[AM05] In3AlNP3 (Amm2), neutral In vacancy (next to 1 N), 32-atom cell: total magnetic moment per cell = 1.009 μ_B, largest single-site spin moment (m_max) = 0.328 μ_B
[DFT-PBE] SnGe2SeTe2 (11-20) (P3m1), film 6.3 angstroms in thickness: EA = 4.0 eV
[PBE+D3(BJ)] In2GaSb2As (010) (Cm), film 4.5 angstroms in thickness: ionization potential (IP) = 4.8 eV
[DFT-PBEsol] VSSe (P3m1), Br-on-Se substitution (Br_{Se}) (site 3 of 4), 25% Br doping: mean density of states in a window of roughly ±0.4 eV centred on E_F = 0.513 states/eV per atom, spin polarisation near the Fermi level = -12.98 %, total magnetic moment per cell = 1.899 μ_B, largest single-site spin moment (m_max) = 0.592 μ_B
[DFT-PBEsol] Mg3Zn3Te2Se4 (Cm): hole effective mass m_h* harmonically averaged over directions = 0.331 m_e, G_VRH = 17.69 GPa, Young's modulus E in the Hill approximation = 47.50 GPa, Γ-point frequency of the computational cell's topmost phonon branch = 306.9 cm⁻¹, energy of mixing ΔE_mix (reference states: MgZnTe2 and MgZnSe2, both in space group P3m1) = 7.397 meV atom⁻¹, ν (Hill average) = 0.342
[RPBE] WMo (Cmmm), (010) surface, 4.4 Å film: vacuum work function = 4.3 eV
[HSE03] ordered GaTe0.25Se0.75 (P3m1), neutral Ga on the Te site (Ga_{Te}), 32 atoms/cell (remark: doubtful): calculated largest energy gap near the Fermi level = 0.435 eV, total magnetic moment per cell = 0.000 μ_B, largest single-site spin moment (m_max) = 0.000 μ_B
[DFT-PBE] B2CSe (R3m), neutral B vacancy (V_{B}) (3-fold site), 28 atoms/cell (remark: doubtful: the moment doesn't fit the electron count, so bands are partly filled on this k-mesh): total magnetic moment per cell = 0.778 μ_B, largest single-site spin moment (m_max) = 0.066 μ_B
[DFT-PBEsol] ordered Zr0.5Ti0.5Si (100) (Pmn21), film 5.6 angstroms in thickness: vacuum work function = 3.9 eV
[DFT-PBEsol] CdH2O2, F-on-O substitution (F_{O}) in a sheet, 1 out of 14 (remark: doubtful: the moment doesn't fit the electron count, so bands are partly filled on this k-mesh): total magnetic moment per cell = 0.555 μ_B, largest single-site spin moment (m_max) = 0.009 μ_B
[DFT-PBEsol] chalcopyrite In0.5Ga0.5P (110) (I-42d), film 6.0 angstroms in thickness: mean distance to the closest neighbouring atom = 2.379 Å, slab thickness between the outermost nuclei = 4.628 Å, minimum atomic pair distance r_min = 2.307 Å
[DFT-PBE] hexagonal close-packed platinum (11-20), film 6.9 angstroms in thickness: vacuum work function = 5.0 eV; vs lab value: Pt (Fm-3m): work function 5.65 eV (photoelectric effect and contact potential difference)